ZnCdSe2 (R3m), (11-20) slab, film thickness 8.3 Å by DFT (LDA) => computed band gap 1.49 eV; vs measured: bulk ZnCdSe2 (alloy, F-43m): band gap 2.1 eV (experimental value quoted from Adachi's 2009 compilation)
β-WP2, (010) slab, film thickness 11.1 Å by SevenNet-l3i5 (machine-learned potential) => surface formation energy 0.78 J/m^2
Cu3Au-type PdAu3, (111) slab, film thickness 9.5 Å by DFT-PBE (remark: doubtful) => density of states within about 0.2 eV of the Fermi energy 0.393 states/eV per atom
YSc2In3N6 (C2/m), (100) slab, film thickness 20.9 Å by SevenNet-l3i5+D3(BJ) (machine-learned potential) => surface formation energy 1.34 J/m^2
Ni2GeSi (Pmc21), (010) surface, 5.6 Å film by r²SCAN+rVV10 => density of states within about 0.2 eV of the Fermi energy 0.611 states/eV per atom
Ti2AuCu (P4mm) by WC (remark: doubtful: it includes the strain energy of another functional's geometry) => E_f -0.32 eV per atom
FeMo3 (Fm-3m) by DFT-PBE => ρ 9.620 g/cc, average nearest-neighbor distance 2.681 angstrom, lattice parameter a 6.191 angstrom, mean interatomic distance between molybdenum and its 8 nearest neighbouring atoms 2.681 angstrom, mean interatomic distance between iron and its 8 nearest neighbouring atoms 2.681 angstrom
In5AlAs4P2 (Pmm2) by DFT-r2SCAN => E_f -0.42 eV per atom
VTiSi2 (Cmmm), Hf_V, 1 of 8 replaced by DFT-r2SCAN => density of states within about 0.4 eV of the Fermi energy 0.634 states/eV per atom
HfNbO4 (Pmmn), (010) slab, film thickness 3.6 Å by DFT-PBE => computed band gap 0.00 eV
Cu3Se2 (P-421m) by DFT-PBEsol => E_f -0.13 eV per atom; vs measured: formation enthalpy -96.8 kJ/mol, or -0.201 eV/atom (298.15 K, mean of direct synthesis calorimetry and electrochemical cell results)
Al7SnSe6S2 (Cm), intermediate pair configuration by rVV10 (remark: doubtful) => pair interaction energy (negative = attractive) -0.118 eV